Simulation summary

- octalithium plumbate in R-3, -0.8% uniaxial strain parallel to [0001]: GGA-PBEsol V/N 9.2 Å^3/atom [lab value: unstrained Li8PbO6 (R-3): volume 9.24 Å³/atom (diffraction)]
- C2NbSi in P6_3mc: GGA-PBEsol length of lattice vector a 3.182 angstrom, cell parameter along the c axis 11.06 angstrom, density 4.964 g/cm^3, average nearest-neighbor distance 1.953 angstrom
- ScBCO, sheet: DFT-LDA (remark: doubtful) valence band maximum below the vacuum level 5.07 eV
- Ni2PtPd in P4/mmm: EAM (force field) (remark: without LO-TO splitting) highest Γ-point phonon frequency 252 cm^-1
- strontium titanate in P4mm: GGA-PBEsol V/N 11.8 Å^3/atom [lab value: SrTiO3 (Pm-3m): volume 11.91 Å³/atom (diffraction)]
- SSeZr, free-standing 2D crystal, lattice fixed to that of SnSSe: PBEsol+SOC electron affinity χ 5.31 eV
- YLuO3 in P3m1: r²SCAN theoretical smallest direct gap 4.797 eV
- C6Si5Ta in P3m1: PET-OMat-S (machine-learned potential) formation energy per atom -0.13 eV atom⁻¹
- CuBiCl4 in C2/m: PET-MAD-S 1.6+D3(BJ) (machine-learned potential) V/N 24.9 Å^3/atom
- CInSnV in P3m1, at a pressure of 0.5 GPa: r²SCAN density of states within about 0.2 eV of the Fermi energy 0.488 states/eV per atom, mean magnitude of the group velocity on the Fermi surface 4.115 10⁵ m/s, spin polarization P close to the Fermi level 38.02 %, largest on-site spin moment 1.690 μ_B
- Ni3Pd3Sn2 in Pm, lattice fixed to that of Ni3Cu3Sn2: r²SCAN theoretical E_gap 0.00 eV
- Hf3C2 in P63/mmc: GGA-PBEsol V/N 14.9 Å^3/atom
- NbWS4, sheet, +1.2% biaxial strain in its plane: GGA-PBE E_vac − EF 5.96 eV
- AuAlSe2 in Pmn21, +2.4% uniaxial strain along [100]: PBE+D3(BJ) d_max from Se to its first coordination shell 2.609 angstrom, average transverse strain -1.286 %
- AlB3N2P2, sheet, +1.5% biaxial strain in its plane: GGA-PBE (remark: doubtful) valence band maximum below the vacuum level 5.47 eV
- HgSeSnTe, free-standing 2D crystal, both in-plane lattice constants changed by +1.5%: GGA-PBE (remark: doubtful) electron affinity χ 4.55 eV
- ordered CdS0.5Se0.5 in P4/mmm: GGA-PBE lowest Γ-point phonon frequency excluding acoustic modes (imaginary reported as negative) 31.97 cm^-1
- GaN3Sc2 in I4/mmm, -1.2% uniaxial strain parallel to [001]: GGA-PBEsol average transverse strain 0.353 %
- N2TaV in P4/mmm, at a pressure of 10 GPa: PW91 density of states within about 0.2 eV of the Fermi energy 0.706 states/eV per atom, mean magnitude of the group velocity on the Fermi surface 4.972 10⁵ m/s
- ordered GaP0.5Sb0.5 in R3m: revTPSS V/N 24.4 Å^3/atom
- BrCuMgP in P4/mmm: GGA-PBE (remark: doubtful: the cell is unstable against strain in DFT) single-crystal elastic constant C11 37.36 GPa, single-crystal elastic constant C12 103.4 GPa, single-crystal elastic constant C13 33.45 GPa, single-crystal elastic constant C33 139.0 GPa, single-crystal elastic constant C44 26.12 GPa
- MgSnN2 in R3m: HSEsol theoretical E_gap 0.54 eV [lab value: MgSnN2 (alloy, Fm-3m): band gap 2.3 eV]
- FeRu in P4/nmm, under biaxial strain of -1.5% in the (001) plane: MACE-MPA-0 (machine-learned potential) energy relative to the unstrained structure 4.301 meV per atom, direction-averaged in-plane stress σip (positive for tension) -3.574 GPa
- AlBiFe2O6 in R3, under biaxial strain of -1.6% in the (0001) plane: GGA-PBE V/N 11.1 Å^3/atom
- ordered Hf0.25Ti0.75O2 in Immm: GFN1-xTB (tight binding) (remark: doubtful) effective mass of electrons 1.97 mₑ
- NbSi4Ti2V in Pmmm, ε_biax = +3% in the (001) plane, all other strains zero: GGA-PBEsol density of states within about 0.2 eV of the Fermi energy 0.615 states/eV per atom, energy relative to the unstrained structure 23.58 meV per atom, direction-averaged in-plane stress σip (positive for tension) 8.430 GPa
- ordered Ta0.5Nb0.5WO4 in Cmm2, under biaxial strain of +2% in the (010) plane: r²SCAN (remark: doubtful: the cells may differ in a second way, such as a distortion that only some of them made, so their differences needn't come from the stated change) length of lattice vector b 6.880 angstrom, density 9.003 g/cm^3, average nearest-neighbor distance 2.007 angstrom, shortest O–X distance (X in the first shell) 1.926 angstrom, d_max from O to its first coordination shell 2.171 angstrom, (010) out-of-plane strain -1.486 %
- ordered MgS0.5Se0.5 in P4/mmm, -0.75% uniaxial strain parallel to [110]: HSE06@PBE theoretical E_gap 3.12 eV
- AlNi2PTi2 in R3m: PET-OMat-S+D3(BJ) (machine-learned potential) single-crystal elastic constant C44 87.58 GPa
- Ga2In3N6Sc in C2/m, +1% uniaxial strain parallel to [001]: r²SCAN length of lattice vector a 5.508 angstrom, length of lattice vector b 9.529 angstrom, cell parameter along the c axis 5.573 angstrom, density 7.388 g/cm^3, average nearest-neighbor distance 2.200 angstrom, shortest Ga–X distance (X in the first shell) 2.165 angstrom
- Ga8ScTaTi4 in C2/m, uniaxial strain ∥ [001]: -3%, transverse dimensions constant: WC density of states within about 0.4 eV of the Fermi energy 0.659 states/eV per atom
- InGa2PBi2 in I-4m2, +1.5% biaxial strain in the (001) plane: PET-OMAD-S (machine-learned potential) V/N 29.5 Å^3/atom